| Compound | Space group | System | Functional | Remark | Result | lab value |
|---|---|---|---|---|---|---|
| Ca3NSb | Pm-3m | -2% biaxial strain in the (111) plane | DFT-PBE | doubtful: the gap is so narrow that the bands may be inverted | hole mass (harmonic mean over directions) 0.136 m_e | - |
| epsilon-TiH2 | - | - | DFT-PBEsol | - | volume 7 Å³/atom | volume = 7.25 Å³/atom (diffraction) |
| InGaN2 | P3m1 | - | DFT (LDA) | - | formation energy -0.4 eV/atom | - |
| K2CdCl4 | I4/mmm | - | DFT-r2SCAN | - | density 2.623 g/cm³; mean distance to the nearest neighbour 2.726 Å; lattice constant a 5.194 Å; lattice constant c 15.60 Å; mean distance from the K site to its 9 nearest neighbours 3.482 Å | - |
| K3LiI4 | Pm-3m | - | DFT-PBE | - | volume 42 Å³/atom | - |
| hcp Ag | P63/mmc | -0.5% isotropic strain within the (0001) plane | DFT-PBE | - | resistivity times mean free path, ρλ (in the basal plane) 8.423 10⁻¹⁶ Ω m²; resistivity times mean free path, ρλ (along c) 8.994 10⁻¹⁶ Ω m²; mean in-plane stress, positive in tension -0.839 GPa | - |
| T2-MgAl2C2 | P-3m1 | +1.6% biaxial strain in the (11-20) plane, other dimensions held | DFT-PBEsol | doubtful | hole mass (harmonic mean over directions) 0.620 m_e | - |
| 3R-AgInO2 | - | +3% isotropic strain within the (0001) plane | DFT-r2SCAN | - | calculated smallest direct gap 1.538 eV | unstrained AgInO2 (3-layer polytype, R-3m): smallest direct gap = 3.0 eV (powder, diffuse reflectance) |